Simulation summary

HSEsol predicts that triclinic Cd2MgZn3Se6 (P1, triclinic) has a calculated VBM–CBM gap of 2.05 eV. DSH predicts that tetragonal YScO2S (P4mm, tetragonal) has a calculated VBM–CBM gap of 5.24 eV. HSE06 gives Ag2CdSiS4 (Pmn21) (-1.2% biaxial strain in the (010) plane) a calculated VBM–CBM gap of 2.25 eV. When unstrained Ag2CdSiS4 (Pmn21) is measured, the band gap is 2.56 eV (powder, diffuse reflectance). HSE06 predicts that tetragonal RbCuS (I4/mmm, tetragonal) (I-4m2 symmetry prior to optimization) has a calculated VBM–CBM gap of 2.63 eV. HSE06 predicts that tetragonal NiAg2In (I4/mmm, tetragonal) has a calculated VBM–CBM gap of 0.00 eV. r²SCAN+rVV10+SOC predicts that Au2CdSiSeTe3 (Cm) (on the lattice of Ag2CdSiSeTe3) has a calculated VBM–CBM gap of 0.20 eV. PBEsol+SOC predicts that orthorhombic Ti2NbRuAl4 (Pmmm, orthorhombic) has a calculated VBM–CBM gap of 0.00 eV. HSE06 predicts that hexagonal Nb4AlGeC2 (P-6m2, hexagonal) has a calculated VBM–CBM gap of 0.00 eV. HSE06 predicts that cubic K2HgSe (Fm-3m, cubic) has a calculated VBM–CBM gap of 2.44 eV. HSE12 gives rhombohedral In2Ga2AlSb5 (R3m, rhombohedral) a calculated VBM–CBM gap of 0.55 eV. BLYP gives orthorhombic Y2NiZnSi2 (Pmm2, orthorhombic) a calculated VBM–CBM gap of 0.00 eV. WC predicts that ScBi2SbS6 (P1) has a calculated VBM–CBM gap of 1.65 eV.